DD-RSH-CAM with spin-orbit coupling run on ZnBe3Te4 [P3m1] finished: theoretical band gap E_g = 2.4 eV
r2SCAN+rVV10, against HSE06's band edges run on B2SeS [R3m], substitutional As impurity at the Se site (As_Se) finished: acceptor level above the VBM = 0.21 eV, deepest defect transition level, from the nearer of the VBM and CBM = 0.21 eV
r2SCAN run on IrNiP [P4/nmm] finished: crystallographic density D_x = 11.86 g/cc, energy above the convex hull of competing phases = 26 meV atom⁻¹, E_coh = 5.55 eV/atom, density of states at the Fermi level = 0.35 per eV per atom
r2SCAN+rVV10 run on InBe2LiTe4 [I-42m] finished: total magnetic moment per atom = 0.0 μ_B/atom
the study of doping limits (r2SCAN, against HSE06's band edges) run on ZnTeO4 [P21/c] finished: p-type dopability limit above the valence band edge = 1.20 eV, n-type Fermi-level pinning position below the conduction band edge = -0.76 eV
r2SCAN run on La3CAs [Pnma], (203) surface finished: surface energy = 0.8 J/m^2
r2SCAN+rVV10 run on InBa4O [Cmcm], (001) slab (remark: perhaps lowered by a distortion) finished: surface energy = 0.5 J/m^2
r2SCAN run on gamma-Ge3N4 [Fd-3m] finished: formation energy from the elements = 0.0 eV/atom [measured: Ge3N4 (phase not stated): formation enthalpy = -65.3 kJ/mol (298 K)]
r2SCAN run on Ga2W [Cmcm] finished: shear modulus of elasticity = 112 GPa, Young's modulus E = 277 GPa
r2SCAN run on Li2BiCu4O8 [P2/c] finished: bulk modulus K = 65 GPa
r2SCAN run on Re4TcC3 [P-6m2], dilute O solute finished: enthalpy of solution of O substituting for C = -0.30 eV, solution energy of O on the C site at saturation = 2.14 eV, relaxation volume of O on the C site = 1.4 Å^3
r2SCAN+rVV10 run on Zn3Hg3Se4S2 [I-42d], (110) slab finished: VBM depth below vacuum = 5.8 eV
r2SCAN run on AuPt3S4 [Cmmm] finished: formation energy from the elements = -0.4 eV/atom
r2SCAN run on Al9Co2La [P6/mmm], (11-21) slab, no spin finished: surface energy = 1.4 J/m^2
r2SCAN run on BeNiCoGe [F-43m] finished: shear modulus of elasticity = 90 GPa, Young's modulus E = 234 GPa
r2SCAN+rVV10 run on TaTe4 [P4/ncc] finished: total magnetic moment per atom = 0.0 μ_B/atom
HSE06 run on Si16O31 [P312] finished: theoretical band gap E_g = 6.6 eV
PBEsol run on Al2Ag6Zr [I4/mmm], (110) slab finished: E_vac − E_F = 4.3 eV
r2SCAN run on Sn2Fe [I4/mcm] finished: mean atomic volume = 19 A^3/atom [measured: volume = 18.97 Å³/atom (diffraction)]
r2SCAN run on Ba12TiO8(O2)6 [P4/nmm] finished: formation energy from the elements = -2.5 eV/atom
the study of adsorption in HSE06 (starting from r2SCAN's structures) run on Nd2ThO4Te [P4/mmm], (001) surface finished: HSE06-calculated hydrogen adsorption energy ΔE_H = 1.24 eV
the study of a defect (r2SCAN, against HSE06's band edges, with one trapped carrier's self-interaction removed) run on Sr3PtTi2O9 [P-3c1], Na on Sr's site finished: defect formation enthalpy at mid-gap E_F under the growth conditions most favourable to the defect = 0.59 eV
r2SCAN+rVV10 run on AlTe [P-3m1] finished: total magnetic moment per atom = 0.0 μ_B/atom
r2SCAN run on FeScGe2 [Pbam] finished: total magnetic moment per atom = 0.0 μ_B/atom